Simulation summary

UAu4Al4 (I4/mmm) was studied in r2SCAN, where its magnetization M equals 0.0 μB/atom. Li4TeO4 (C2/m) was studied in r2SCAN, where its magnetization M equals 0.0 μB/atom. Within PBE, Sr4PtBi2 (I-42d) is found to have a magnetization M of 0.0 μB/atom. Within r2SCAN, Sr3Co2O6 (Immm) is found to have a magnetization M of 0.0 μB/atom. In the lab, Sr3Co2O6 (R-3c) shows a saturation moment per atom of 0.4091 μB (powder, in a saturating field, SQUID magnetometry). CaCuPt2O6 (Cmmm) was studied in r2SCAN, where its magnetization M equals 0.0 μB/atom. BaSr2Mg3Ge3 (P21/m) was studied in PBE, where its magnetization M equals 0.0 μB/atom. Within r2SCAN, LaNi4B (P6/mmm) is found to have a magnetization M of 0.0 μB/atom. Within PBE, HoAu3 (Pm-3m) (remark: 4f moments left out) is found to have a magnetization M of 0.0 μB/atom. Ag3Sb (I4/mmm) was studied in r2SCAN, where its magnetization M equals 0.0 μB/atom. Within PBE, HoHfTa3C5 (R3m) (remark: 4f moments left out) is found to have a magnetization M of 0.0 μB/atom. Within r2SCAN+U, BaFe2O4 (Pmna) is found to have a magnetization M of 0.0 μB/atom. Within r2SCAN, Fe3AlO6 (R3m) is found to have a magnetization M of 0.5 μB/atom. Within r2SCAN+rVV10, AgGaI4 (I-4) is found to have a magnetization M of 0.0 μB/atom. Within r2SCAN+rVV10, NiRuTaTe2 (P-1) is found to have a magnetization M of 0.0 μB/atom. Os2ZrAl (Fm-3m) was studied in r2SCAN, where its magnetization M equals 0.0 μB/atom. Within r2SCAN, URhPtSi2 (P4/nmm) is found to have a magnetization M of 0.0 μB/atom.